{"formula": "V2CAl", "sg": "#166", "xc": "GGA-PBEsol", "electronic density of states near the Fermi level (within about 0.2 eV) [states/eV per atom]": 0.814, "⟨v_F⟩ [10⁵ m/s]": 2.501, "modulus of rigidity (Hill average) [GPa]": 75.73, "polycrystalline Young's modulus (Hill) [GPa]": 198.5, "elastic constant C11 [GPa]": 343.0, "elastic constant C12 [GPa]": 84.77, "lab value": "V2CAl (211 MAX phase, P63/mmc): Young's modulus 283 GPa; V2CAl (P63/mmc): shear modulus 116 GPa (polycrystal, ultrasonic speeds of sound)"}